Simulation summary

BEEF-vdW gives Au6LiAg intermetallic [Cmmm] (ε_[010] = +1.5%, uniaxial) a cell volume per atom of 18.1 Å³/atom. BEEF-vdW gives Co2NiAl3 intermetallic [C2/m] ((001) plane strained biaxially by -1.5%) a cell volume per atom of 12.1 Å³/atom. DFT-PBEsol gives Ge6SiC [R3m] (ε_[0001] = +1%, uniaxial) a cell volume per atom of 19.8 Å³/atom. DFT (LDA) gives the silver tin antimonide AgSnSb [F-43m] (ε_[001] = +0.75%, uniaxial) a cell volume per atom of 25.1 Å³/atom. HSE06+D3(BJ) predicts that ordered Zr0.5Ti0.5Te2 [P2/m] ((100) plane strained biaxially by +1.2%) has a cell volume per atom of 26.5 Å³/atom. DFT-HSE06 predicts that Nb2Mn intermetallic [I4/mcm] has a cell volume per atom of 17.1 Å³/atom. rev-vdW-DF2 predicts that the barium lanthanum niobium oxide Ba2LaNbO6 [C2/m] has a cell volume per atom of 16.1 Å³/atom. As measured, it has a volume of 16.10 Å³/atom (diffraction). DFT-PBEsol gives Zr2SeS [Imma] a cell volume per atom of 18.5 Å³/atom. rev-vdW-DF2 predicts that RhPd intermetallic [P3m1] has a cell volume per atom of 14.6 Å³/atom. DFT-PBEsol gives Heusler GaRu2Nb [Fm-3m] a cell volume per atom of 14.4 Å³/atom. DFT-PBEsol predicts that Pb2SnSSe2 [P-3m1] has a cell volume per atom of 26.8 Å³/atom. DFT-r2SCAN predicts that ordered In0.75Al0.25P0.5As0.5 [Pmm2] has a cell volume per atom of 25.6 Å³/atom.